DyFeO3 (Pnma) was studied in B3LYP, where its ΔEf equals -2.9 eV atom⁻¹. In the lab, DyFeO3 (Pnma) shows a formation enthalpy of -1379 kJ/mol, or -2.858 eV/atom (compiled experimental thermochemistry).
Ag7PbP3S12 (P21/c) was studied in revPBE+D3, where its a-axis lattice constant equals 10.653 Å, its length of lattice vector b equals 9.583 Å, its c-axis length equals 20.864 Å and its angle between the a and c axes equals 118.68 degrees.
Within G0W0 from HSE06, Rb3Nb2AsSe11 (Cc) (r2SCAN+rVV10 optimized structure) is found to have a calculated smallest direct band-gap energy Eg,dir of 2.63 eV.
MnGeO3 (Pbca) was studied in revPBE+D3 (remark: D3 may have made this false), where its ΔEf equals -1.6 eV atom⁻¹.
rhodochrosite (MnCO3) (R-3c) was studied in vdW-DF-cx, Reuss's bound, as under hydrostatic pressure, where its bulk modulus B0 equals 100 GPa. In experiments on it, the bulk modulus is 107 GPa.
neighborite (NaMgF3) was studied in PBE0, where its elastic stiffness coefficient c33 equals 125 GPa, its elastic stiffness coefficient c44 equals 41.3 GPa and its elastic stiffness coefficient c66 equals 45.7 GPa.
Within r2SCAN+D4, L12 Fe3Pt is found to have a ΔEf of -0.1 eV atom⁻¹.
Within vdW-DF2, rutile ZnF2 (P42/mnm) is found to have a bulk modulus B0 of 95 GPa. Measurements on it find a bulk modulus of 105 GPa.